1. L12 Ni₃Sn, under uniaxial strain of +1.2% in the [001] direction: MS-B86bl volume 13 Å3/atom [experimental value: unstrained Ni3Sn (Pm-3m): volume = 13.03 Å³/atom (diffraction)]
2. C₁₄H₂₄Pb₂ in C2/m: PET-MAD-S 1.6+D3(BJ) (machine-learned potential) bulk modulus 9 GPa
3. Mg₂ZrGeN₄ in P2/m: r²SCAN m_h* (harmonic average over directions) 0.430 mₑ
4. Zn5SeTe4 in Cm, +3% uniaxial strain along [001]: GW (G0W0 from r²SCAN) computed E_g (direct) 2.150 eV
5. Sc₂S₂Se in Immm, under +1.5% shear between [001] and [100]: WC computed E_g (direct) 1.547 eV
6. PtO₂F in C222₁: GGA-PBEsol lowest ω_opt(Γ) (< 0 if imaginary) 77.16 cm⁻¹
7. NaBiSn₂O₆ in P4/mmm: r²SCAN ρ_calc 7.156 g cm⁻³, nearest-neighbor distance averaged over all atoms 2.170 Å, lattice constant a 4.026 Å, c lattice constant 8.096 Å, ⟨d_NN⟩ (Bi site, 12-fold coordination) 2.743 Å
8. La₂OSeF₂ in R-3m, at 12 GPa: SevenNet-0 (machine-learned potential) volume 17 Å3/atom
9. NiVSb₂ in P6₃/mmc: optB86b-vdW computed electronic band gap 0.0 eV
10. V₆MnCo in Cmmm, at 7.5 GPa: r²SCAN lattice constant a 5.745 Å, lattice constant b 17.23 Å, c lattice constant 5.746 Å, ρ_calc 7.349 g cm⁻³, nearest-neighbor distance averaged over all atoms 2.478 Å, minimum first-shell coordination distance d_min of V 2.468 Å
11. boron subarsenide (B₆As), under +2.25% shear between [0001] and [11-20]: HSE06@PBE computed electronic band gap 3.3 eV [experimental value: unstrained B6As (R-3m): band gap = 3.2 eV]
12. MoSnTe4 in Cmc21: r²SCAN+rVV10 D(E) averaged from about 0.4 eV below to about 0.4 eV above E_F 0.387 states/eV per atom, degree of spin polarisation around E_F 2.56 %, largest atomic spin magnetic moment 1.078 μ_B